{"compound": "6H-carborundum", "system": "boron-for-carbon substitution (B_{C}) (site 3 of 3), sublattice concentration 1/24", "method": "r²SCAN", "lattice parameter along the a axis [Å]": 3.084, "unit cell dimension c [Å]": 15.19, "⟨d⟩ from the doped site to its 4 NNs [Å]": 1.945, "lattice volume change on a per-atom basis [%]": 0.940}
{"compound": "orthorhombic platinum monosilicide", "system": "(010) facet, slab thickness = 3.6 Å", "method": "GGA-PBEsol", "surface energy γ [J/m^2]": 1.4}
{"compound": "GeS₂Sb₂Te₂", "space_group": "No. 160", "method": "HSE06", "theoretical electronic band gap [eV]": 1.0}
{"compound": "AsP₃S₁₂Zr₂", "space_group": "No. 6", "method": "GGA-PBE", "mean clamped-ion dielectric constant": 6.349, "long-wavelength index of refraction (isotropic average)": 2.520}
{"compound": "Hg2Mg4Se3Te3", "space_group": "P3m1", "system": "neutral Mg-on-Hg antisite (next to 4 Te), 48-atom cell", "method": "r²SCAN", "theoretical maximum gap around the Fermi energy [eV]": 0.231, "theoretical HOMO-LUMO gap [eV]": 0.231}
{"compound": "lithium aluminum disulfide", "space_group": "No. 160", "system": "(11-20) facet, slab thickness = 3.8 Å", "method": "GGA-PBE", "surface energy γ [J/m^2]": 0.1}
{"compound": "KNaAlGaTe4", "space_group": "I222", "method": "GW (G0W0 from PBE)", "theoretical electronic band gap [eV]": 1.7}
{"compound": "CoOPtSe", "space_group": "No. 160", "method": "revPBE", "remark": "doubtful", "mean density of states in a window of roughly ±0.2 eV centred on EF [states/eV per atom]": 0.454}
{"compound": "ferroelectric LN", "system": "(11-20) facet, slab thickness = 5.1 Å", "method": "GGA-PBEsol", "electron affinity (EA) [eV]": 2.8, "measured": "LiNbO3 (R3c): electron affinity = 1.5 eV"}
{"compound": "ordered Ta₀.₅Nb₀.₅", "space_group": "No. 221", "system": "(110) facet, slab thickness = 9.3 Å", "method": "WC", "remark": "doubtful: it includes the strain energy of another functional's geometry", "surface energy γ [J/m^2]": 2.4}
{"compound": "Al₃Co₄Fe", "space_group": "No. 229", "method": "GGA-PBE", "remark": "doubtful: the average over energy may be far from the value at the Fermi level itself, and can even change the other way", "mean density of states in a window of roughly ±0.4 eV centred on EF [states/eV per atom]": 0.473, "spin polarization around the Fermi energy [%]": 29.77}
{"compound": "GaAl3O6", "space_group": "R3", "system": "Sn substituting for Al (site 1 of 3), 1 in 12", "method": "GGA-PBEsol", "total magnetization of the cell [μB]": 0.924, "maximum spin magnetic moment on a single atom [μB]": 0.311}
{"compound": "Hg3Bi2S2Cl8", "space_group": "C2/m", "method": "rVV10", "electron band mass [m₀]": 1.50}
{"compound": "L12 LaPd₃", "space_group": "No. 221", "system": "(111) facet, slab thickness = 9.8 Å", "method": "GGA-PBE", "mean density of states in a window of roughly ±0.2 eV centred on EF [states/eV per atom]": 0.331}
{"compound": "ordered Hf₀.₅Ti₀.₅O₂", "space_group": "No. 119", "method": "GGA-PBEsol", "formation energy from the elements [eV atom⁻¹]": -3.4, "measured": "HfTiO4 (orthorhombic alpha-PbO2 type, disordered, Pbcn): formation enthalpy = -2034 kJ/mol (powder, 298 K, oxide-melt solution calorimetry with tabulated oxide enthalpies)"}
{"compound": "2H β-gallium(II) selenide", "system": "isolated sheet, 1-layer-thick film", "method": "LDA", "formation energy from the elements [eV atom⁻¹]": -0.5}
{"compound": "Mo₃N₄V", "space_group": "No. 194", "method": "r²SCAN", "mean density of states in a window of roughly ±0.4 eV centred on EF [states/eV per atom]": 0.466}
{"compound": "TaInS2", "space_group": "P-6m2", "system": "(11-20) surface, 10.0 Å film", "method": "GGA-PBEsol", "remark": "doubtful: it includes the strain energy of another functional's geometry", "surface energy γ [J/m^2]": 1.2}
{"compound": "N₅Sc₄Y", "space_group": "No. 71", "system": "neutral vacancy on the nitrogen sublattice (V_{N}) (site 2 of 3), pure-element reservoirs, 30-atom supercell", "method": "optB88-vdW", "remark": "doubtful: it includes the strain energy of another functional's geometry", "formation energy [eV]": 4.0}
{"compound": "α-nickel monosulfide", "space_group": "No. 194", "system": "(11-20) facet, slab thickness = 6.8 Å", "method": "GGA-PBEsol", "mean NN distance [Å]": 2.206, "geometric slab thickness excluding atomic radii [Å]": 6.471, "minimum atomic pair distance r_min [Å]": 2.206}
{"compound": "ordered Sc₀.₅In₀.₁₂₅Al₀.₁₂₅Ga₀.₂₅N", "space_group": "No. 10", "method": "GGA-PBEsol", "remark": "doubtful", "mean clamped-ion dielectric constant": 10.39}
{"compound": "Ge₂IrNi", "space_group": "No. 31", "system": "(100) facet, slab thickness = 7.3 Å", "method": "GGA-PBE", "electron work function [eV]": 4.6}
{"compound": "Al₃Ga₂InN₆", "space_group": "No. 156", "system": "neutral vacancy on the aluminum sublattice (V_{Al}) (site 2 of 3), 36-atom supercell", "method": "GGA-PBE", "remark": "doubtful: the moment doesn't fit the electron count, so bands are partly filled on this k-mesh", "theoretical maximum gap around the Fermi energy [eV]": 1.056, "theoretical HOMO-LUMO gap [eV]": 0.000}
{"compound": "La3Y3TaNbO14", "space_group": "P1", "method": "SevenNet-0 (machine-learned potential)", "formation energy from the elements [eV atom⁻¹]": -3.4}
{"compound": "ordered CdS₀.₅Se₀.₅", "space_group": "No. 156", "system": "(11-20) facet, slab thickness = 8.4 Å", "method": "LDA", "electron affinity (EA) [eV]": 4.4}
{"compound": "GaAlBi2", "space_group": "P3m1", "method": "PBE+D3", "theoretical electronic band gap [eV]": 0.0}
{"compound": "TiP-type hafnium monophosphide", "system": "neutral vacancy on the hafnium sublattice (V_{Hf}), supercell of 32 atoms, under hafnium-rich conditions", "method": "GGA-PBEsol", "formation energy [eV]": 3.6}
{"compound": "alpha-gallia", "system": "(0001) facet, slab thickness = 6.7 Å", "method": "PBE0@PBE", "theoretical electronic band gap [eV]": 5.6, "measured": "bulk Ga2O3 (α, corundum, R-3c): band gap = 5.1 eV"}
{"compound": "wurtzite CdS", "space_group": "P63mc", "method": "HSE06", "theoretical electronic band gap [eV]": 2.3, "measured": "band gap = 2.58 eV (at 1.3 K)"}
{"compound": "R8 Si", "space_group": "R-3", "system": "neutral Si vacancy (site 2 of 2), 32-atom cell, from the pure elements", "method": "r²SCAN", "remark": "doubtful: it includes the strain energy of another functional's geometry", "formation energy [eV]": 2.8}
{"compound": "In2SeS", "space_group": "P-3m1", "system": "sheet, 3 layers", "method": "r2SCAN+D3(BJ)", "remark": "doubtful", "electron affinity (EA) [eV]": 4.7}
{"compound": "CdCu₂S₄Ti", "space_group": "No. 121", "system": "(100) facet, slab thickness = 8.2 Å", "method": "GGA-PBEsol", "ionization potential [eV]": 6.1}